DFT results

Within PBE, BAlSb2 (R3m) (-1% biaxial strain in the (0001) plane) is found to have a volume of 23.8 Å³/atom.
Mg₂GeSiO₆ (Cc, no. 9) (+2.4% [010] uniaxial strain) was studied in TPSS, where its CBM effective mass equals 0.44 mₑ.
Experimentally, CrO2 (P42/mnm) has a volume of 9.50 Å³/atom (diffraction). Within PBE, the chromium oxide CrO₂ (Pnma, no. 62) (spin-unpolarized) is found to have a volume of 10.1 Å³/atom.
Within r2SCAN, a sheet of indium gallium selenide In₅GaSe₆ (ε_biax = +1.5% in plane) (remark: doubtful) is found to have a harmonic mean of the directional hole effective masses of 4.141 mₑ.
Within LDA, cubic perovskite CsCdF3 (Pm-3m) (remark: doubtful) is found to have a harmonic mean of the directional hole effective masses of 0.927 mₑ.
PdCu₃InBi intermetallic (P6̄m2, no. 187) (under an applied pressure of 8 GPa) was studied in PBEsol (remark: doubtful), where its electronic density of states near the Fermi level (within about 0.2 eV) equals 0.314 states/eV per atom.
Within PET-MAD-S 1.6 (machine-learned potential), Sn₂Sb₂Te₅ (P1̄, no. 2) is found to have a relative energy vs. Cm ordering of 1.411 meV/atom.
the rubidium potassium iron oxide RbK₂Fe₂O₄ (Fdd2, no. 43) was studied in r2SCAN, where its maximum atom-resolved spin moment equals 3.940 Bohr magnetons.